DFT results

Zn7HgSe7Te (P3m1, No. 156) (uniaxial [0001] strain of +2%) was studied in PBE0, where its theoretical smallest direct gap equals 1.603 eV.

GeSi10C5 (P3m1) (at 12 GPa) was studied in hybrid DFT (HSE06), where its density of states within about 0.4 eV of the Fermi level equals 0.181 states/eV per atom.

Within DFT-PBEsol, MgGeN2 (R-3m) is found to have a theoretical band gap of 2.4 eV. In the lab, MgGeN2 (Pna21) shows a band gap of 4.28 eV (film, optical transmittance).

Within MS1, LiFeI4 (P2/m) (spins alternating (100) planes) (remark: doubtful: a label or description may not fit the structure that was computed) is found to have a largest spin moment on one atom of 3.783 μB.

Within DFT-PBEsol, MgZn3Se4 (P-43m, No. 215) is found to have a formation energy of -0.8 eV/atom.

TaNbZn4Tl2 (P4/mmm, No. 123) ((110)-plane biaxial strain: +0.5%) was studied in PET-OMat-S (machine-learned potential), where its energy relative to the unstrained cell equals 0.539 meV/atom and its mean in-plane stress, positive in tension equals 0.954 GPa.

Within N12, Ag12Sn3Au (Fmm2, No. 42) (remark: doubtful: the average over energy may be far from the value at the Fermi level itself, and can even change the other way) is found to have a density of states within about 0.4 eV of the Fermi level of 0.293 states/eV per atom.

SiGe7 (P-4m2, No. 115) (uniaxial [001] strain of +3%) was studied in hybrid DFT (HSE06), where its theoretical band gap equals 0.6 eV.

MoWIr6Ge8 (R3, No. 146) (P = 4 GPa) was studied in DFT-PBEsol, where its volume equals 15 Å³/atom.

Within CHGNet 0.3.0 (machine-learned potential), spinel CdAl2O4 (Fd-3m) (at 4 GPa) is found to have a bulk modulus of 200 GPa.

MgZnSe2 (Cm, No. 8) was studied in PET-MAD-S 1.6 (machine-learned potential), where its volume equals 25 Å³/atom.

NiMoF6 (R-3, No. 148) was studied in hybrid DFT (HSE06), where its theoretical smallest direct gap equals 2.340 eV and its largest spin moment on one atom equals 1.804 μB.